PBEsol gives GaBPSb (space group P3m1) (-1.5% uniaxial strain along [0001]) a Debye temperature from elastic wave velocities of 442.6 K.
PBEsol predicts that 3R-CaGe2 has a Debye temperature from elastic wave velocities of 351.8 K.
PET-OMAD-S (machine-learned potential) gives cubic ScPb3Se4 (space group Pm-3m) a Debye temperature from elastic wave velocities of 188.5 K.
PBEsol predicts that MgZnO2 (space group P-4m2) has a Debye temperature from elastic wave velocities of 461.2 K.
LDA predicts that rhombohedral CdGeN2 (space group R-3m) has a Debye temperature from elastic wave velocities of 496.5 K.
PBEsol gives β1-NiZn a Debye temperature from elastic wave velocities of 416.2 K.
PBEsol predicts that TiAl3-type InPd3 (space group I4/mmm) has a Debye temperature from elastic wave velocities of 286.1 K.
r2SCAN gives trigonal TaNbGe (space group P3m1) a Debye temperature from elastic wave velocities of 237.7 K.
PBEsol predicts that TiRuNiAl (space group P4mm) has a Debye temperature from elastic wave velocities of 509.8 K.
PBEsol predicts that rhombohedral B2PSb (space group R3m) (+3% uniaxial strain along [0001]) has a Debye temperature from elastic wave velocities of 620.2 K.
PBEsol predicts that 4H diamond (C) (space group P63/mmc) has a Debye temperature from elastic wave velocities of 2234 K. As measured, C (diamond, Fd-3m) has a Debye temperature of 1860 K (approximate).
PBEsol predicts that rhombohedral WMoC (space group R3m) has a Debye temperature from elastic wave velocities of 473.6 K.
PBEsol gives tetragonal TiVC2 (space group P-4m2) a Debye temperature from elastic wave velocities of 557.0 K.
PBEsol gives B2 MgAg (space group Pm-3m) a Debye temperature from elastic wave velocities of 283.9 K.
r2SCAN predicts that rhombohedral In2PSb (space group R-3m) has a Debye temperature from elastic wave velocities of 232.3 K.
PBEsol predicts that trigonal SrGaSnH (space group P3m1) (+1.6% biaxial strain in the (0001) plane) has a Debye temperature from elastic wave velocities of 289.0 K.
PET-OMAD-S (machine-learned potential) gives rhombohedral TaMo2B6 (space group R-3m) a Debye temperature from elastic wave velocities of 694.8 K.
PBEsol predicts that trigonal CdMgS2 (space group P3m1) has a Debye temperature from elastic wave velocities of 256.7 K.
PBEsol predicts that tetragonal WRuRhAl (space group P4mm) has a Debye temperature from elastic wave velocities of 452.2 K.
r2SCAN predicts that hexagonal ScSe (space group P63/mmc) (on the lattice of ScTe) has a Debye temperature from elastic wave velocities of 272.8 K.
PBE predicts that CdCl2 (space group Pnnm) has a Debye temperature from elastic wave velocities of 195.0 K.
PBEsol predicts that wurtzite InN (space group P63mc) (+3% biaxial strain in the (0001) plane) has a Debye temperature from elastic wave velocities of 373.8 K. When unstrained InN (P63mc) is measured, the Debye temperature is 660 K (298 K).
PBEsol predicts that α-Tl has a Debye temperature from elastic wave velocities of 77.82 K. As measured, Tl (P63/mmc) has a Debye temperature of 90 K.
PBEsol gives HfSnC2 (space group P-4m2) a Debye temperature from elastic wave velocities of 320.3 K.
PBEsol predicts that orthorhombic SiC (space group Imm2) has a Debye temperature from elastic wave velocities of 977.2 K. In the lab, SiC (3-layer polytype, F-43m) shows a Debye temperature of 1110 K (calorimetric, T→0 limit from published cryogenic heat capacities).
r2SCAN predicts that hexagonal ZrTaN2 (space group P-6m2) has a Debye temperature from elastic wave velocities of 585.9 K.
PBEsol predicts that Sc3GaN4 (space group Cm) has a Debye temperature from elastic wave velocities of 550.9 K.
PBEsol gives Y2ScInN4 (space group P4mm) a Debye temperature from elastic wave velocities of 532.2 K.
PBEsol predicts that GaAl2PN2 (space group P3m1) has a Debye temperature from elastic wave velocities of 549.5 K.
PBEsol gives AlB2-type ScB2 (at 15 GPa) a Debye temperature from elastic wave velocities of 1196 K. Experiment gives ScB2 (AlB2 type, P6/mmm) at ambient pressure a Debye temperature of 1020 K.
PBEsol gives hexagonal CdPt (space group P-6m2) a Debye temperature from elastic wave velocities of 241.0 K.
PBEsol gives rhombohedral CsLuS2 (space group R-3m) a Debye temperature from elastic wave velocities of 251.1 K.